AlIn2P2As [I-4m2] | PBEsol | V/N: 24.4 Å³ per atom
WMoC [I41md] | PBEsol | V/N: 12.1 Å³ per atom
Sr4TeSe3 [Pm-3m] | PET-OMAD-S (machine-learned potential) | V/N: 31.4 Å³ per atom
AuCuSn2 [P-3m1] | r2SCAN | V/N: 20.6 Å³ per atom
TiAgAl2 [P3m1] | PET-MAD-S 1.6 (machine-learned potential) | V/N: 16.5 Å³ per atom
zinc-blende CdTe [F-43m], at 4 GPa | PBEsol | V/N: 31.6 Å³ per atom; vs experiment: CdTe (F-43m) at ambient pressure: volume 34.01 Å³/atom (diffraction)
rock-salt ZrN [Fm-3m] | vdW-DF | V/N: 12.5 Å³ per atom; vs experiment: volume 11.99 Å³/atom (diffraction)
Sc4Sb3P [Pm-3m] | PET-OMAD-S (machine-learned potential) | V/N: 23.0 Å³ per atom
HfTaCu2 [P-6m2] | r²SCAN+SOC | V/N: 16.0 Å³ per atom
zinc-blende BP [F-43m], -0.5% uniaxial strain along [111] | TPSS | V/N: 11.7 Å³ per atom; vs experiment: unstrained BP (F-43m): volume 11.77 Å³/atom (diffraction)
rock salt calcium sulphide [Fm-3m] | PBEsol | V/N: 22.3 Å³ per atom; vs experiment: volume 23.03 Å³/atom (diffraction)
TaMo2B6 [R-3m] | PBEsol | V/N: 8.8 Å³ per atom
YGaN2 [P-4m2], ε_biax = +1.5% in the (110) plane | PW91 | V/N: 15.2 Å³ per atom
Mg2AgAu [P4/mmm] | PET-OMAD-S (machine-learned potential) | V/N: 17.4 Å³ per atom
InAl2P2As [I-4m2], ε_biax = +3% in the (001) plane | PBEsol | V/N: 23.4 Å³ per atom
WAs [I41md] | PBEsol | V/N: 16.0 Å³ per atom
B2 ScAg [Pm-3m] | r2SCAN | V/N: 20.0 Å³ per atom; vs experiment: volume 19.86 Å³/atom (diffraction)
zinc blende gallium(III) phosphide | LAK | V/N: 21.0 Å³ per atom; vs experiment: volume 20.24 Å³/atom (diffraction)
CdZnSSe [P3m1] | PBEsol | V/N: 23.6 Å³ per atom
CsAu [Pm-3m] | r2SCAN | V/N: 39.2 Å³ per atom; vs experiment: volume 38.60 Å³/atom (293 K, diffraction)
CaPt5 [P6/mmm] | PBE | V/N: 18.5 Å³ per atom
InScAl2N4 [R-3m] | PBE | V/N: 10.4 Å³ per atom
SnSi5 [I-4m2], ε_biax = -3% in the (001) plane | r2SCAN | V/N: 21.4 Å³ per atom
fcc scandium dihydride | MS2 | V/N: 9.0 Å³ per atom; vs experiment: volume 9.12 Å³/atom (diffraction)